compound & symmetry & experiment & functional & remark & mean atomic volume [A^3/atom] \\
\hline
Pt2Cu & I4/mmm & - & MEAM (force field) & - & 14 \\
Li4S3OH4 & Pm & - & AM05 & - & 14 \\
orthorhombic SrPdNiGa$_{5}$ & Imm2, no. 44 & - & DFT-PBEsol & - & 18 \\
triclinic W$_{2}$Mo$_{2}$Co & P1, no. 1 & - & DFT-PBEsol & - & 15 \\
trigonal Nb$_{3}$CrAl$_{2}$C$_{2}$ & P3m1, no. 156 & - & DFT-PBEsol & - & 13 \\
Ca3IrSn3 & C2/m & - & PET-MAD-S 1.6 (machine-learned potential) & - & 27 \\
monoclinic Li$_{3}$AcAsP & C2/m, no. 12 & - & DFT-PBEsol & - & 19 \\
orthorhombic Rh$_{5}$NiAl$_{6}$ & Immm, no. 71 & - & HISS & - & 13 \\
triclinic AgAuCdO$_{4}$ & P-1, no. 2 & - & DFT-PBEsol & - & 12 \\
monoclinic CsZnBr$_{3}$ & C2/m, no. 12 & - & DFT (LDA) & doubtful: it relaxed to a cell whose proportions differ from the given one's by over 8% & 31 \\
hexagonal Ru$_{3}$Co & P6$_{3}$/mmc, no. 194 & - & vdW-DF3-opt1 & - & 13 \\
monoclinic Ru$_{2}$Cu$_{3}$Al$_{5}$ & C2/m, no. 12 & - & DFT-PBEsol & - & 14 \\
rhombohedral Ga$_{4}$BP$_{5}$ & R3m, no. 160 & - & PET-OMat-S (machine-learned potential) & - & 19 \\
trigonal Pb$_{3}$Se$_{2}$Te & P-3m1, no. 164 & - & SevenNet-0 (machine-learned potential) & - & 32 \\
BaCu2O2 & I41/amd & volume 16.48 Å³/atom (diffraction) & SevenNet-0 (machine-learned potential) & - & 17 \\
monoclinic LaRuRhSiP & C2, no. 5 & - & MACE-MPA-0 (machine-learned potential) & - & 17 \\
cubic ordered Cs$_{0.5}$Rb$_{0.5}$NbN$_{2}$ & F-43m, no. 216 & - & PET-OMAD-S (machine-learned potential) & - & 22 \\
tetragonal La$_{4}$Ag$_{2}$O & I4/mmm, no. 139 & - & DFT-r2SCAN & - & 28 \\
Sr2Ag2Ga & C2/c & - & PET-MAD-S 1.6 (machine-learned potential) & - & 27 \\
trigonal LiMg$_{2}$Ni$_{3}$H$_{9}$ & P-3m1, no. 164 & - & SevenNet-0 (machine-learned potential) & - & 7 \\
hexagonal Zr$_{3}$Pt$_{2}$AuAl$_{3}$ & P-62m, no. 189 & - & PET-MAD-S 1.6 (machine-learned potential) & doubtful: it relaxed to a cell whose proportions differ from the given one's by over 8% & 18 \\
tetragonal ordered Ti$_{3}$Mo$_{0.5}$W$_{1.5}$Rh & I4mm, no. 107 & - & DFT-PBEsol & - & 15 \\
MgCo4Ge6 & I-42m & - & SevenNet-l3i5 (machine-learned potential) & - & 15 \\
cubic CaGeO3 perovskite & Pm-3m & CaGeO3 (Pnma): volume 10.32 Å³/atom (diffraction) & DFT-HSE06 & - & 10 \\